DFT results

HSE06+D3(BJ) predicts that 4Hb-TaS2 (P63/mmc) (-2.25% biaxial strain in the (11-20) plane) has a mean atomic volume of 17.2 A^3/atom. When unstrained TaS2 (Fmm2) is measured, the volume is 35.06 Å³/atom (diffraction).
MACE-MPA-0+D3(BJ) (machine-learned potential) gives PtK4P2S8 (P-1, no. 2) a Voigt–Reuss–Hill shear modulus of 9.41 GPa, a VRH-averaged elastic modulus E of 24.47 GPa, an isotropic Poisson ratio (VRH) of 0.300, a polycrystalline longitudinal sound velocity of 3.359 km/s, an isotropic aggregate VS of 1.794 km/s and a θD from elastic constants of 203.1 K.
HSE predicts that Ga3Cu2 (P-3m1, no. 164) (uniaxial strain ε = +0.75% along [0001]) has a computed E_gap of 0.00 eV.
GGA-PBEsol gives CuIrMg4 (I422, no. 97) a mean atomic volume of 17.9 A^3/atom.
PET-MAD-S 1.6 (machine-learned potential) predicts that AgBS2 (C2/m, no. 12) has an E_f of -0.28 eV per atom.
HSE gives Ba2H3Br (P-3m1, no. 164) a lowest zone-centre optic mode frequency (negative when imaginary) of 68.59 1/cm.
SevenNet-0 (machine-learned potential) predicts that InRe (P6/mmm, no. 191) has a Voigt–Reuss–Hill shear modulus of 13.51 GPa, a VRH-averaged elastic modulus E of 39.23 GPa, an elastic stiffness c11 of 170.7 GPa, an elastic stiffness c12 of 163.1 GPa, an elastic stiffness c13 of 93.70 GPa and an elastic stiffness c33 of 185.3 GPa.
r²SCAN predicts that ordered Cs0.5Rb0.5K0.25Na0.75S (Fmm2, no. 42) has a hole eff. mass (directional harmonic avg.) of 1.898 m_e, a highest phonon frequency at q = 0 for the cell used in the calculation of 214.3 1/cm and an E_mix (ref. CsRbNa2S2 and CsRbK2S2, both P4mm) of 14.74 meV atom⁻¹.